Hf-Zr-W compound HfZrW4 (F-43m), +3% isotropic strain within the (001) plane by MACE-MPA-0 (machine-learned potential) -> volume 19.2 Å³ per atom
GeSi4C5 (P3m1) by GFN1-xTB (tight binding) -> volume 11.5 Å³ per atom
Pb5C4Ge (R3m), at 1.5 GPa by DFT (LDA) -> volume 19.9 Å³ per atom
spinel Sn3N4 (Fd-3m), at 9 GPa by DFT (r2SCAN) -> volume 12.7 Å³ per atom
Ta2ZrN3 (P-6) by DFT-PBE -> volume 12.1 Å³ per atom
Ga2ScBN4 (P-6m2) by rev-vdW-DF2 -> volume 15.1 Å³ per atom
Bi2Sb2Se3Te3 (R3m), -1% isotropic strain within the (0001) plane by PBE+D3(BJ) -> volume 29.5 Å³ per atom
zincblende ZnTe, at 1 GPa by PET-OMat-S+D3(BJ) (machine-learned potential) -> volume 27.6 Å³ per atom [measured: ZnTe (F-43m) at ambient pressure: volume 28.22 Å³/atom (diffraction)]
tantalum niobium molybdenum carbide (Ta2Nb3MoC6) (P3m1), -3% isotropic strain within the (11-20) plane by DFT-PBEsol -> volume 10.4 Å³ per atom
cubic perovskite CsSnF3 by DFT (LDA) -> volume 19.7 Å³ per atom [measured: CsSnF3 (P21/c): volume 22.72 Å³/atom (296 K, diffraction)]
BiP (F-43m) by DFT-PBE -> volume 34.8 Å³ per atom
ruthenium manganese oxide (RuMnO4) (Cmmm) by DFT-PBE (remark: doubtful) -> volume 10.1 Å³ per atom
MnVO3 (R-3), at 3 GPa by DFT-PBE -> volume 10.1 Å³ per atom
tungsten molybdenum selenide (WMoSe4) (P-3m1), +3% isotropic strain within the (0001) plane by PET-OMAD-S+D3(BJ) (machine-learned potential) -> volume 19.6 Å³ per atom
magnesium zinc oxide (MgZn4O5) (R3m), at 10 GPa by rigid-ion Morse (force field) -> volume 11.1 Å³ per atom
gold bismuth hydride (AuBiH4) (Cmmm), at 6 GPa by DFT (LDA) -> volume 11.1 Å³ per atom
Ge5Si3 (P3m1), +0.5% isotropic strain within the (0001) plane by GFN1-xTB (tight binding) -> volume 23.6 Å³ per atom
Fe2Mn (I4/mmm) by DFT-PBEsol (remark: doubtful) -> volume 10.4 Å³ per atom
TaVMoO8 (P1) by DFT (r2SCAN) -> volume 13.3 Å³ per atom
Si5GeN8 (Cc), -0.8% uniaxial strain parallel to [100] by GFN1-xTB (tight binding) -> volume 11.6 Å³ per atom
L12 Pt3Mn (Pm-3m) by DFT-PBEsol -> volume 14.5 Å³ per atom [measured: volume 14.80 Å³/atom (diffraction)]
Ta (Im-3m) by DFT (r2SCAN) -> volume 18.2 Å³ per atom [measured: volume 18.06 Å³/atom (diffraction)]
rutile TiO2 (P42/mnm), -0.5% isotropic strain within the (001) plane by GFN1-xTB (tight binding) -> volume 9.2 Å³ per atom [measured: unstrained TiO2 (P42/mnm): volume 10.41 Å³/atom (diffraction)]
Al5N2P3 (Imm2) by MACE-MPA-0 (machine-learned potential) -> volume 15.8 Å³ per atom
Zn4Se2TeS (Pmm2) by DFT (r2SCAN) -> volume 23.2 Å³ per atom
Nb2C (P-3m1) by PW91 -> volume 14.2 Å³ per atom
Th-Cu compound Th2Cu (I4/mcm) by SevenNet-0 (machine-learned potential) -> volume 25.6 Å³ per atom [measured: volume 26.00 Å³/atom (diffraction)]
magnesium hafnium zirconium oxide (Mg2HfZrO6) (P4/mmm) by DFT-PBE -> volume 13.7 Å³ per atom
Ti-Rh-Co-Al compound TiRhCoAl (P4mm) by MACE-MPA-0 (machine-learned potential) -> volume 13.4 Å³ per atom
PtP2 (C2/c) by MACE-MPA-0 (machine-learned potential) -> volume 17.0 Å³ per atom [measured: PtP2 (Pa-3): volume 15.40 Å³/atom (diffraction)]
scandium tantalum oxide (ScTaO4) (P-4m2), at 3 GPa by DFT-PBEsol -> volume 10.2 Å³ per atom
bismuth scandium fluoride (BiSc2F9) (Cmmm) by PW91 -> volume 19.0 Å³ per atom